formula & space group & system & experimental value & method & remark & result \\
\hline
trigonal La$_{5}$O$_{9}$Sc & No. 156 & - & - & SevenNet-l3i5 (machine-learned potential) & - & softest optical mode frequency at q = 0 (negative if unstable) -78.12 1/cm \\
monoclinic As$_{2}$Se$_{3}$ (arsenic triselenide) & No. 12 & - & volume 23.13 Å³/atom (diffraction) & LDA & - & average volume per atom 22 Å³/atom \\
Zr3Nb3SnSb & R3 & +3.38% shear strain between [1-100] and [0001] & - & PBEsol & - & mean nearest-neighbor separation 2.752 Å; shortest Sn–X distance (X in the first shell) 2.969 Å; first-shell Sn bond distance (max.) 3.090 Å \\
tetragonal Ag$_{2}$MgSe$_{4}$Si & No. 82 & - & - & PBEsol & - & ρ$_{calc}$ 4.945 g cm⁻³; mean nearest-neighbor separation 2.410 Å; lattice parameter a 5.893 Å; lattice constant c 11.29 Å; mean radius of the first coordination shell around the selenium site 2.296 Å \\
MgGeO3 & Cm & +4.5% shear strain between [010] and [100] & - & SevenNet-0 (machine-learned potential) & - & elastic strain energy 4.238 meV/atom; shear stress component 2.672 GPa \\
SnBiSbTe4 & - & sheet, +1.5% biaxial strain in its plane & - & PBEsol & without LO-TO splitting & highest-frequency Γ mode without LO–TO splitting 159 1/cm \\
triclinic FeHO$_{2}$ & No. 2 & P = 4 GPa & FeHO2 (α (goethite), Pnma) at ambient pressure: ordered moment 4 μB (for Fe) & LDA & - & m$_{h}$* (harmonic average over directions) 1.327 m_e; largest atomic spin magnetic moment 3.808 μ_B \\
Mn2FeNi & P2/m & -0.8% biaxial strain in the (001) plane & - & MEAM (force field) & - & average volume per atom 12 Å³/atom \\
marcasite iron disulfide & No. 58 & +2% biaxial strain parallel to (001) & - & LDA & - & first-shell Fe bond distance (max.) 2.220 Å; perpendicular strain ε$_{⊥}$ along the (001) normal -1.056 % \\
cubic HfO$_{6}$Sr$_{2}$Ti & No. 225 & - & - & PET-OMAD-S (machine-learned potential) & doubtful: the cells may differ in a second way, such as a distortion that only some of them made, so their differences needn't come from the stated change & average volume per atom 13 Å³/atom \\
wurtzite InAs & P63mc & - & InAs (wurtzite, P63mc): band gap 0.48 eV (nanostructure, 10 K, polarized photocurrent spectroscopy) & HSE06 & - & calculated E$_{g}$ 0.2 eV \\
tetragonal CuInO$_{2}$ (copper indium oxide) & No. 99 & P = 4 GPa & - & PBE & - & lattice parameter a 3.955 Å; lattice constant c 3.080 Å; ρ$_{calc}$ 7.251 g cm⁻³; mean nearest-neighbor separation 2.076 Å; shortest Cu–X distance (X in the first shell) 1.983 Å; first-shell Cu bond distance (max.) 1.983 Å \\
ordered VS$_{1.5}$Se$_{0.5}$ & - & two-dimensional crystal & - & PBEsol & - & magnetic moment 0.3 μ_B/atom \\
monoclinic Al$_{3}$In$_{2}$N$_{8}$Sc$_{3}$ & No. 6 & - & - & PBEsol & doubtful: it includes the strain energy of another functional's geometry & ΔH$_{f}$ -1.4 eV atom⁻¹ \\
Mg4VN4 & P-43m & no spin & - & LAK & - & relative energy vs. FM start 444.1 meV per V atom \\
tetragonal TiAl (titanium aluminide) & No. 129 & - & TiAl (P4/mmm): density 3.91 g/cm³ & PBEsol & - & ρ$_{calc}$ 3.867 g cm⁻³; mean nearest-neighbor separation 2.752 Å; lattice parameter a 2.927 Å; lattice constant c 7.501 Å; mean bond length between the Al site and its 9 nearest neighbours 2.787 Å \\